First-principles data

When a nanosheet of monoclinic LiAuI₄ [P2₁/c] (1 monolayer) is calculated with PBE+D3(BJ), the cleavage energy E_cl is 0.29 J/m2. When the point defect V_S (q = 0) in rhombohedral aluminium sulfide [R3̄c] (30-atom simulation cell) is calculated with DFT-PBEsol, the average outward displacement of the defect's nearest neighbors is -0.191 Å and the displacement d_max of the most displaced host atom is 0.541 Å. We ran DFT-PBEsol on the (11-20) surface of 2H-CuInO2 [P63/mmc] (8.3 Å film) and found that its electron affinity (EA) is 4.35 eV. We ran DFT (LDA) on tetragonal LiBeAs [P4/nmm] and found that its cell volume per atom is 13.8 Å³/atom. In the lab, it shows a volume of 14.57 Å³/atom (diffraction). When the tetragonal LaMn₂Si₂ (101) surface [I4/mmm] (7.4 Å thick layer) is calculated with DFT-PBEsol, the γ_surf is 1.84 J/m2. When Y2In2AlGa3O12 [R3] is calculated with DFT-PBE (remark: doubtful: it includes the strain energy of another functional's geometry), the E_f is -2.21 eV/atom. We ran optB88-vdW on the rhombohedral SrZrBi₂ (112̄0) surface [R3̄m] (8.6 Å thick layer) (remark: doubtful: the gap is so narrow that the bands may be crossed or inverted) and found that its calculated band gap is 0.04 eV. We ran DFT-r2SCAN on a nanosheet of triclinic manganese disulfide [P1̄] (1 monolayer) and found that its ionization energy is 6.11 eV. We ran DFT-r2SCAN on orthorhombic CdMgSSe [Pmm2] and found that its a is 4.174 Å, its b is 4.193 Å and its lattice parameter c is 5.871 Å. When hexagonal RhCo [P6̄m2] is calculated with DFT-PBE, the density of states within about 0.4 eV of the Fermi energy is 1.164 states/eV per atom, the spin polarization around the Fermi energy is -21.01 % and the largest on-site spin moment is 1.988 μB. When hexagonal CaFCl [P6₃/mmc] is calculated with SevenNet-0 (machine-learned potential), the cell volume per atom is 18.4 Å³/atom. When CaFCl (P4/nmm) is measured, the volume is 17.23 Å³/atom (diffraction). We ran PBE+D3(BJ) on CuBr2 [C2/m] and found that its mean layer spacing is 5.899 Å. We ran HSE06@PBE on the (11-20) surface of ZnSiN2 [P3m1] (9.2 Å film) and found that its ionization energy is 6.16 eV. When CuAu-ordered AlInAs₂ is calculated with PET-MAD-S 1.6 (machine-learned potential), the G_VRH is 31.08 GPa, the modulus of elasticity (Hill average) is 80.01 GPa, the InAs–AlAs mixing energy (F4̄3m endmembers as reference) is 14.49 meV/atom, the Poisson's ratio (Voigt–Reuss–Hill average) is 0.287, the speed of sound (longitudinal, polycrystalline) is 4.683 km s⁻¹ and the transverse wave speed c_T in a polycrystalline solid is 2.559 km s⁻¹. When rhombohedral IrPt [R3̄m] is calculated with DFT-r2SCAN, the density of states within about 0.4 eV of the Fermi energy is 1.262 states/eV per atom. When the (10-10) surface of Os [P63/mmc] (7.1 Å film) is calculated with PET-OMat-S (machine-learned potential), the γ_surf is 3.24 J/m2. We ran r²SCAN+rVV10 on monoclinic W₃MoSe₄Te₂S₂ [Pm] and found that its average electron effective mass is 0.55 m_0. We ran DFT-PBE on the trigonal Mg₂ZnSTe₂ (112̄0) surface [P3m1] (6.5 Å thick layer) and found that its ionization energy is 5.66 eV. We ran PW91 on orthorhombic CaPbTi₂O₅S [Amm2] and found that its cell volume per atom is 15.1 Å³/atom. When the tetragonal zirconium titanate (100) surface [I4̄m2] (5.9 Å thick layer) is calculated with DFT-PBE, the electron affinity (EA) is 4.06 eV. When monoclinic Si₆Sn₅Ge [Cm] is calculated with DFT-r2SCAN, the calculated band gap is 0.35 eV. When rhombohedral Al₂PAs [R3m] is calculated with SevenNet-0 (machine-learned potential), the bulk modulus B is 83 GPa. When orthorhombic Si₂GeO₆ [C222] is calculated with DFT-PBE (remark: doubtful: the cell and its end members may not have kept one structure), the SiO₂–GeO₂ mixing energy (P6222 endmembers as reference) is 5.781 meV/atom. We ran DFT-PBE on the (010) surface of BaSr4O5 [Immm] (7.8 Å film) (remark: doubtful: it includes the strain energy of another functional's geometry) and found that its γ_surf is 0.43 J/m2. We ran DFT-PBEsol on the point defect Ti_Ta in orthorhombic Ta₂NbGe₆ [C222] (1/8 substitution) and found that its density of states within about 0.4 eV of the Fermi energy is 0.343 states/eV per atom. When wurtzite silicon carbide is calculated with DFT-PBEsol, the E_f is -0.27 eV/atom. In the lab, SiC (cubic, beta, F-43m) shows a formation enthalpy of -65.3 kJ/mol, or -0.338 eV/atom (298.15 K). We ran DFT-PBEsol on rhombohedral potassium hexafluoroarsenate [R3̄] and found that its E_f is -2.42 eV/atom. When orthorhombic CoNiF₄ [Cmmm] is calculated with DFT-PBE, the a is 6.688 Å, the b is 6.694 Å and the lattice parameter c is 3.152 Å. We ran AM05 on HfN [Immm] and found that its calculated band gap is 0.00 eV. Measurements on HfN (Fm-3m) find a band gap of 0 eV (a metal, no gap). When the point defect In_Cd in chalcopyrite cadmium silicon arsenide (1/8 substitution) is calculated with DFT-r2SCAN, the substitution energy is 0.83 eV. When rhombohedral Ca₂F₃Cl [R3m] is calculated with PET-MAD-S 1.6 (machine-learned potential), the bulk modulus B is 52 GPa. When the (100) surface of KZnBi [P4/nmm] (9.4 Å film) is calculated with MACE-MPA-0 (machine-learned potential), the γ_surf is 0.27 J/m2.